How well do first-principles methods describe Dy2Ti3Si4 (P41212)?

Volume. Calculations give 17.82 Å³/atom with DFT-r2SCAN. Measurements give 17.33 Å³/atom (diffraction).